Within HSEsol, Be₄GeTe₅ [P3m1] is found to have an average volume per atom of 23.0 Å³/atom. Within r²SCANh, cadmium diphosphide (CdP₂) [Pna2₁] is found to have an average volume per atom of 23.3 Å³/atom. Measurements on CdP2 (Pna21) find a volume of 23.07 Å³/atom (diffraction). Within hybrid DFT (HSE06), BeZn₄S₅ [I4̄m2] is found to have an average volume per atom of 18.8 Å³/atom. Zn₂MgAs₂ [P4₂/nmc] (spin polarization neglected) was studied in HSEsol, where its average volume per atom equals 20.9 Å³/atom. Within DFT (r2SCAN), PtIr₂Ti₁₂Si [Fm3̄] is found to have an average volume per atom of 15.7 Å³/atom. SnZn₂SiN₄ [I4̄] was studied in hybrid DFT (HSE06), where its average volume per atom equals 11.8 Å³/atom. ScHfAl [P63/mmc] was studied in DFT (r2SCAN), where its average volume per atom equals 20.4 Å³/atom. Within DFT (r2SCAN), BiRbSb [C2/m] is found to have an average volume per atom of 43.4 Å³/atom. Within rev-vdW-DF2, lanthanum tantalum oxynitride (LaTaON₂) [Pna2₁] is found to have an average volume per atom of 13.3 Å³/atom. NaCl-type cadmium monosulfide was studied in r²SCAN+rVV10, where its average volume per atom equals 20.0 Å³/atom. As measured, CdS (F-43m) has a volume of 24.81 Å³/atom (diffraction). MgCd4Ge2Te4Se3 [P3m1] was studied in DFT (r2SCAN), where its average volume per atom equals 29.9 Å³/atom. CuHg2AlS4 [I-4] was studied in DFT (r2SCAN), where its average volume per atom equals 21.8 Å³/atom. Within r²SCAN+rVV10, RhH₃ [Immm] is found to have an average volume per atom of 6.7 Å³/atom. Within DFT (r2SCAN), Be₂SeS [P4̄m2] is found to have an average volume per atom of 15.8 Å³/atom. Nd₃CaTe₄ [Cmmm] was studied in DFT (r2SCAN), where its average volume per atom equals 32.1 Å³/atom. Pt₃Na₂Sb₂O₁₂ [P1̄] was studied in r²SCAN+rVV10, where its average volume per atom equals 12.4 Å³/atom. CdSiTe₃ [P3̄1m] was studied in r²SCAN+D4, where its average volume per atom equals 30.4 Å³/atom. Within DFT (r2SCAN), Al₂NiDy₂Ca₂Sr₂O₁₁ [C2/m] is found to have an average volume per atom of 12.0 Å³/atom. TlNaO₂ [R3̄m] was studied in DFT (r2SCAN), where its average volume per atom equals 13.4 Å³/atom. WTiZnO₆ [P1] was studied in hybrid DFT (HSE06), where its average volume per atom equals 12.4 Å³/atom. Within DFT (r2SCAN), Al₃Re₄ [R3̄] is found to have an average volume per atom of 14.1 Å³/atom. GaKTe₂ [I4/mcm] was studied in r²SCAN+rVV10, where its average volume per atom equals 31.5 Å³/atom. Within r²SCAN+rVV10, MgPb₄TeSe₄ [I4/m] is found to have an average volume per atom of 28.5 Å³/atom. Ti₈ZrCa₇N₁₆ [P4mm] was studied in DFT (r2SCAN), where its average volume per atom equals 13.2 Å³/atom. ReRu2GaSn4 [P-4n2] was studied in DFT (r2SCAN), where its average volume per atom equals 18.2 Å³/atom. AlRuSc₂ [Fm3̄m] was studied in DFT (r2SCAN), where its average volume per atom equals 17.7 Å³/atom. Within r²SCAN+rVV10, Pt₂IrNi₂ [C2/m] is found to have an average volume per atom of 13.2 Å³/atom. Within DFT (r2SCAN), RuFeP₈ [C2] is found to have an average volume per atom of 14.8 Å³/atom. Within DFT (r2SCAN), InYS₂ [R3̄m] is found to have an average volume per atom of 25.8 Å³/atom. Bi₂CaO₄ [C2/c] was studied in r²SCANh, where its average volume per atom equals 17.6 Å³/atom. Mo₄BS₈Br₃ [P6̄] was studied in r²SCAN+D3, where its average volume per atom equals 21.6 Å³/atom. Within DFT (r2SCAN), Ba4Y3AgAl4O15 [P63mc] is found to have an average volume per atom of 13.9 Å³/atom.